DFT results

| Formula | Space group | System | measured | Functional | Remark | Calculated electronic band gap [eV] |
|---|---|---|---|---|---|---|
| HfIrRhNi | Pmmm | - | - | PBEsol+SOC | - | 0.00 |
| CrAu5 | P4/mmm | - | - | AM05 | not the ground state | 0.00 |
| Pb4PBiO | I4mm | - | - | DFT-r2SCAN | - | 0.00 |
| YBi2O4Br | P4/mmm | - | - | LAK | - | 2.07 |
| Ca3SeC3 | P-6m2 | - | - | vdW-DF3-opt2 | - | 1.09 |
| Au2ZnSiTe4 | I-4 | on the lattice of Ag2ZnSiTe4 | - | r²SCAN+rVV10 | doubtful: the gap is so narrow that the bands may be crossed or inverted | 0.09 |
| Zr4Mo | I4/m | - | - | DFT-HSE06 | - | 0.00 |
| MgCd4Se3S2 | C2 | - | - | DFT-r2SCAN | - | 1.61 |
| TaNbO2I4 | Cm | - | - | HSE06+D3 | - | 1.65 |
| Ca4Ag3AuP4 | Imm2 | - | - | DFT (LDA) | - | 0.00 |
| Cd2SSe | P-4m2 | +4.5% biaxial strain in the (110) plane | - | DFT-HSE06 | - | 1.50 |
| GeSi5C6 | P31m | - | - | DFT-r2SCAN | - | 2.71 |
| La3FeGe | P4mm | on the lattice of La3FeSn | - | r²SCAN+rVV10 | - | 0.00 |
| chalcopyrite CuBS2 | - | +1% biaxial strain in the (110) plane | unstrained CuBS2 (I-42d): band gap 3.61 eV (powder, UV-Vis diffuse reflectance) | GW (G₀W₀@HSE06) | - | 2.85 |
| CaNa2SiSTe3 | Cm | - | - | DD-PBE0 | - | 2.06 |
| WCu2In | P4/mmm | - | - | DFT-HSE06 | - | 0.00 |
| YNi2Zn | R-3m | - | - | BLYP | - | 0.00 |
| CdSn3Se4 | P4/mmm | +4.5% shear strain between [100] and [001] | - | BEEF-vdW | - | 0.00 |
| TaGa2Al | I-4m2 | - | - | DFT-HSE06 | - | 0.00 |
| InGa5P3Sb3 | P3m1 | -1% biaxial strain in the (11-20) plane | - | DFT-HSE06 | - | 0.00 |
| Bi2STeCl2 | P3m1 | - | - | DSH | - | 1.85 |
| Mg3Zn2Se2Te3 | R3m | - | - | LMBJ | - | 2.16 |
| In2Al3As2Sb3 | R3m | on the lattice of In2Ga3As2Sb3 | - | SG4 | - | 0.00 |
| PdPt3Sn4 | Pm | - | - | revTPSS | - | 0.00 |
| half-Heusler YPdSb | - | -2.4% biaxial strain in the (001) plane | - | DFT-r2SCAN | - | 0.21 |
| Cu2ZnSnSe4 | I-42m | - | Cu2ZnSnSe4 (I-4): band gap 0.98 eV (powder, diffuse reflectance) | HISS | - | 1.21 |
| SrCaZrPbO6 | R3 | -1.6% uniaxial strain along [1-100] | - | evGW0@PBEsol | - | 3.88 |
| Y2Se3 | C2/m | -1.5% biaxial strain in the (001) plane | - | DFT-HSE06 | - | 1.98 |
| CdZn4Se4Te | R3m | - | - | DFT-HSE06 | - | 0.67 |
| SrZrO3 | Pnma | +2% biaxial strain in the (001) plane | - | evGW0@r²SCAN | - | 5.46 |
| LiNbO3-type LiTaO3 | - | - | band gap 4.8 eV | HSE06@PBE | - | 5.65 |
| BaZnOTe | P63mc | - | - | GW (G₀W₀@HSE06) | - | 3.58 |